Computed values

crystal  symmetry  case  functional  remark  result  measured
wurtzite CdTe  -  -  PBE+D2  -  calculated direct gap Eg,dir 0.816 eV  CdTe (P63mc): band gap = 1.47 eV (film, UV-Vis absorption)
Al2 C1 S1  P3m1  -  PBEsol+D3  -  formation energy -0.54 eV/atom  -
Nb1 S8 W3  P-6m2  +3% biaxial strain in the (0001) plane, other dimensions held  LDA+SOC  -  calculated band-gap energy 0.00 eV  -
As2 S3  -  2D sheet, +2% uniaxial strain in its plane, at right angles to a shortest lattice vector  PBEsol  -  lowest optical phonon frequency at Γ (imaginary shown as negative) 36.20 cm⁻¹  -
C1 W1 Zr1  P3m1  -  PET-OMAD-S (machine-learned potential)  -  GH 76.29 GPa; aggregate Young's modulus Y (VRH) 204.4 GPa; C11 372.0 GPa; C12 118.2 GPa; C13 138.5 GPa; C33 375.0 GPa  -
alpha-LiBi  -  -  PET-OMat-S (machine-learned potential)  -  average volume per atom 24.2 Å³/atom  -
Cd2 O7 Zn5  R3m  -  MACE-MPA-0 (machine-learned potential)  -  formation energy -1.41 eV/atom  -
Ti3V3Al2C4  P3m1  -  PBE  -  mass density 4.679 g/cm³; mean nearest-neighbour (NN) spacing 2.171 Å; unit-cell parameter a 2.997 Å; cell length c 18.18 Å; average nearest-neighbor distance at the 3-coordinate V site 2.017 Å  -
Be1 O4 Se1  I-4  -  PBEsol  -  GH 26.34 GPa; aggregate Young's modulus Y (VRH) 61.31 GPa; C11 69.76 GPa; C12 -11.47 GPa; C13 25.42 GPa  -
Co7 Li1 O8  R-3m  -  PBE  doubtful  cell length c 14.84 Å  -
K1 Nb1 O6 W1 Zn1  F-43m  -  PET-OMat-S (machine-learned potential)  -  average volume per atom 13.0 Å³/atom  -
Mg2 Sc1  P6_3/mmc  -  PBEsol  -  mass density 2.240 g/cm³; mean nearest-neighbour (NN) spacing 3.196 Å; unit-cell parameter a 3.200 Å; cell length c 15.64 Å; average nearest-neighbor distance at the 12-coordinate Sc site 3.198 Å  -
In3Al2Sb5  Imm2  -  r2SCAN  -  formation energy -0.25 eV/atom  -
ordered WSi1.5Ge0.5  Amm2  +1.6% biaxial strain in the (001) plane  PBEsol  -  average volume per atom 14.2 Å³/atom  -
Mn4SeTe3  P4mm  -  LDA  not the ground state; doubtful: it includes the strain energy of another functional's geometry  formation energy -0.05 eV/atom  -
Pt4GeSi3  Pm  -  SevenNet-l3i5 (machine-learned potential)  -  average volume per atom 15.9 Å³/atom  -
RbPb2PBr2  P-6m2  -  r2SCAN  -  lowest optical phonon frequency at Γ (imaginary shown as negative) 34.53 cm⁻¹  -
A15 V3Ga  -  -  PBE  -  average volume per atom 13.7 Å³/atom  -
Al1 Mn1 Ni1 Sn1  F-43m  -  PBE  -  formation energy 0.15 eV/atom  -
B1 C1 Os1  P-6m2  -  PET-OMat-S (machine-learned potential)  -  lowest optical phonon frequency at Γ (imaginary shown as negative) -241.2 cm⁻¹  -
B1 FeO  -  started as R-3m  BLYP  doubtful: it includes the strain energy of another functional's geometry  energy relative to the rock-salt phase 0.02 meV/atom  -
Al1 In1 O3  R-3c  -  LDA  -  average volume per atom 9.7 Å³/atom  -
ordered Cd0.75Zn0.25S  Pm  -0.5% biaxial strain in the (001) plane  PET-MAD-S 1.6 (machine-learned potential)  -  average volume per atom 23.6 Å³/atom  -
Al1 Au1 O12 Sb4  P2/m  +0.8% biaxial strain in the (010) plane  AM05  doubtful  density of states N(E) averaged over approximately EF ± 0.4 eV 0.098 states/eV per atom  -
chalcopyrite ZnGeP2  I-42d  -  r²SCAN+rVV10  -  calculated band-gap energy 1.37 eV  band gap = 2.2 eV (chalcopyrite, 0 K, direct)
Cl6 K2 Ta1  Fm-3m  -  PBEsol  -  unit-cell parameter a 9.765 Å; mass density 3.365 g/cm³; mean nearest-neighbour (NN) spacing 2.628 Å  a = 9.979 Å (cubic K2PtCl6-type, 300 K, powder XRD); Cl6 K2 Ta1 (phase not stated): density = 3.017 g/cm³
ordered Zr0.5Ti0.5Sn  Pmn2_1  -1.5% biaxial strain in the (010) plane  PBEsol  -  average volume per atom 20.8 Å³/atom  -
trigonal Te  P3121  +3% biaxial strain in the (0001) plane  PBEsol+D3  -  lowest optical phonon frequency at Γ (imaginary shown as negative) 78.15 cm⁻¹  -
Sr2YCr3O8  P4/mmm  -  PBE+U  -  unit-cell parameter a 3.910 Å; cell length c 11.67 Å  -
As1 I1 Mo1  Pnma  at 2 GPa  PBE+D3(BJ)  -  longest Mo bond length in the first coordination shell 2.923 Å; ΔV/V -3.282 %  -
α-cristobalite GeO2  P4_12_12  +1% uniaxial strain along [110]  PBEsol  -  average volume per atom 14.9 Å³/atom  unstrained GeO2 (P42/mnm): volume = 9.21 Å³/atom (diffraction)
N2 Pb1 Ru1  R3m  -  rev-vdW-DF2  -  density of states N(E) averaged over approximately EF ± 0.2 eV 0.636 states/eV per atom; ⟨vF⟩ 2.362 10⁵ m/s  -